Crystal  Space group  Case  Method  Remark  Result  experimental value
BaCoTe2O8  C2/m  (100)-oriented surface, 12.7 Å slab  PET-OMat-S (machine-learned potential)  -  surface energy 0.6 J m⁻²  -
Mo4S5Te3  Pm  antimony-on-tellurium substitution (SbTe) (site 1 of 3), on 1 of 6 sublattice sites  r²SCAN+D3(BJ)  -  length of lattice vector a 5.694 Å; b-axis lattice constant 3.271 Å; lattice parameter c 13.41 Å; average of the 3 shortest interatomic distances from the doping site 2.772 Å; volumetric strain based on volume per atom -0.570 %  -
CaMg4La5  P4/mmm  (110) surface, 11.1 Å film  DFT-HSE06  -  calculated bandgap 0.0 eV  -
La3Li3Bi2Sb2  I-4  -  DFT-PBEsol  -  ΔE_f -0.8 eV per atom  -
ZnCN2  C2  -  DFT (LDA)  -  calculated widest DOS gap near the Fermi level E_F 3.373 eV; calculated highest occupied to lowest unoccupied eigenvalue gap 3.373 eV  ZnCN2 (I-42d): band gap = 4.32 eV (indirect gap)
BaYCo4P4  P4/mmm  (101) surface, 3.5 Å film  DFT-HSE06  doubtful  net spin moment 0.5 μB/atom  -
CoAu2AgIn  P3m1  (11-20)-oriented surface, 6.5 Å slab  PET-OMat-S (machine-learned potential)  doubtful: the cells may differ in a second way, such as a distortion that only some of them made, so their differences needn't come from the stated change  surface energy 0.8 J m⁻²  -
TiPt4Se8Te2  P3m1  neutral Se-on-Pt antisite (site 3 of 4), 45-atom cell  r²SCAN+D3(BJ)  -  average outward breathing displacement of the defect's nearest neighbours 0.142 Å; maximum atomic displacement in the host lattice 0.147 Å  -
La2In  Pnma  (010)-oriented surface, 8.3 Å slab  r²SCAN+SOC  -  calculated bandgap 0.0 eV  -
Rb2TlBr3  Immm  (001)-oriented surface, 21.5 Å slab  DFT-PBEsol  -  conduction band minimum below the vacuum level 1.3 eV  -
LaBiO2Se  P21/m  -  HSE12s  -  calculated bandgap 3.1 eV  -
In7AlAs3Sb5  P3m1  tin-on-aluminum substitution (SnAl), on 1 of 4 sublattice sites  DFT-r2SCAN  -  length of lattice vector a 4.495 Å; lattice parameter c 29.43 Å; average of the 4 shortest interatomic distances from the doping site 2.798 Å; volumetric strain based on volume per atom 0.818 %  -
Hf3Zr3TiN8  R-3m  neutral Ti-on-Hf antisite, 30-atom cell  r²SCAN+SOC  -  mean density of states in a window of roughly ±0.4 eV centred on E_F 0.251 states/eV per atom  -
B2 RuAl  Pm-3m  antimony-on-ruthenium substitution (SbRu), on 1 of 16 sublattice sites  DFT-HSE06  doubtful: it includes the strain energy of another functional's geometry  substitution energy E_sub 0.4 eV  -
Au2Cu  I4/mmm  (001)-oriented surface, 11.0 Å slab  DFT-HSE06  doubtful: it includes the strain energy of another functional's geometry  surface energy 0.8 J m⁻²  -
ScZn2BiO6  R3  neutral missing scandium atom (VSc), supercell of 40 atoms  DFT-r2SCAN  -  average outward breathing displacement of the defect's nearest neighbours 0.140 Å; maximum atomic displacement in the host lattice 0.412 Å  -